Computed values

r2SCAN predicts that orthorhombic BaGe₂PdRh (F222, No. 22) has an average volume per atom of 22 A^3/atom.

r2SCAN gives tetragonal AsCu₂ (P4/nmm, No. 129) an average volume per atom of 14 A^3/atom. Experiment gives it a volume of 14.21 Å³/atom (diffraction).

band alignment in G0W0 (on r2SCAN's bands) predicts that tetragonal GaIO₆Zn(1 1 0) surface (P4₂nm, No. 102) (atoms: as cut) has a G₀W₀ ionisation potential (IP) of 10.11 eV and an E_vac − E_CBM (G_0W_0) of 7.21 eV.

r2SCAN gives hexagonal BaGa₃Ni₅(0001) surface (P6₃/mmc, No. 194) (non-spin-polarized) a work function of 1.8 eV.

HSE06 gives Hf3Sn7O20 (Cmmm) a calculated lowest direct bandgap of 3.37 eV and a calculated electronic band gap E_g with SOC included of 3.37 eV.

HSE06 predicts that hexagonal rubidium auride (P6₃/mmc, No. 194) has a calculated E_gap of 3.2 eV.

r2SCAN gives monoclinic Ga₁₅PbSb₁₅Sn (Cm, No. 8) (gap: own, wavelength: 589, thickness: 500) a calculated optical absorption edge minus bandgap of 0.22 eV, a calculated Kane parameter E_p for the transition across the lowest direct bandgap of 10.97 eV, a refractive index n (λ = 589 nm) of 4.55 and a Δn at 589 nm of 0.061.

r2SCAN predicts that tetragonal LaRuSc₃Sn₂Sr (P4/mmm, No. 123) has a mass per unit volume of 5.42 g/cm3, an E_coh of 4.55 eV atom⁻¹ and a density of states at the Fermi energy of 0.36 per eV per atom.

r2SCAN+rVV10 gives rhombohedral O₂₂P₆PdSb₂ (R-3, No. 148) a ΔH_f of -1.9 eV atom⁻¹.

r2SCAN+rVV10 predicts that orthorhombic CsO₅Sc₃ (Pnma, No. 62) has a mass per unit volume of 4.51 g/cm3, a formation energy with respect to competing phases of -20 meV/atom and an E_coh of 6.59 eV atom⁻¹.

r2SCAN predicts that orthorhombic O₆RbTaTe (Imma, No. 74) has a total magnetic moment per atom of 0.0 μB/atom.

r2SCAN gives monoclinic Ga₉Rh₃Sc₂(1 1 0) surface (C2/c, No. 15) a surface energy per unit area of 1.4 J/m^2.